Computed values

YbNaSi2O6 in C2/c / r2SCAN / formation energy: -3.05 eV per atom
AlBO3 in Cc / r2SCAN / formation energy: -2.85 eV per atom
CrCoLa2O6 in P2_1/c / r2SCAN / formation energy: -2.87 eV per atom
CoScSi3 in Cmmm / r2SCAN / formation energy: -0.57 eV per atom
Pt2NiPa in Cmcm / r2SCAN / formation energy: -0.88 eV per atom
VCoCuBa3O8 in Cm / r2SCAN+U / formation energy: -2.35 eV per atom
Li2BeTeBr2 in R3m / r2SCAN / formation energy: -1.27 eV per atom
V3Fe3O10 in P-1 / r2SCAN+U / formation energy: -2.10 eV per atom
smithsonite (ZnCO3) in R-3c / PBE / formation energy: -1.40 eV per atom; vs experiment: formation enthalpy = -194.2 kcal/mol (precipitated)
CdKCs2Cl5 in Pmm2 / r2SCAN+rVV10 / formation energy: -2.03 eV per atom
FeSrO3 in R-3m / r2SCAN+U / formation energy: -2.17 eV per atom
HeMn2F6 in C2 / r2SCAN+U / formation energy: -2.45 eV per atom
LiF·2H2O in Pna2_1 / r2SCAN / formation energy: -1.54 eV per atom
Fe2MnO4 in Cmcm / HSE06 / formation energy: -1.75 eV per atom; vs experiment: Fe2MnO4 (Fd-3m): formation enthalpy = -1230 kJ/mol (298 K, thermochemical tables)
ZnAuMn4 in P4/mmm / r2SCAN / formation energy: -0.22 eV per atom
Cr2MnO2F4 in P4_2/mnm / r2SCAN+U+rVV10 / formation energy: -2.67 eV per atom
matteuccite (NaHSO4·H2O) / PBE / formation energy: -1.36 eV per atom; vs experiment: formation enthalpy = -1421.7 kJ/mol for NaHSO4(H2O) (298.15 K)
ScGe in Pnma / PBE / formation energy: -0.82 eV per atom
GaNaRb2As2 in Pmma / rev-vdW-DF2 / formation energy: -0.42 eV per atom
LiSbB2O6 in P6_3/m / PBEsol / formation energy: -2.06 eV per atom
RbSi3As3 in Pmn21 / r2SCAN / formation energy: -0.31 eV per atom
Na2PtH2 in I4/mmm / r2SCAN / formation energy: -0.38 eV per atom
Al3CuPd2Sc3 in P-62m / r2SCAN / formation energy: -0.76 eV per atom
YbSO4 in P6_422 / PBE / formation energy: -2.07 eV per atom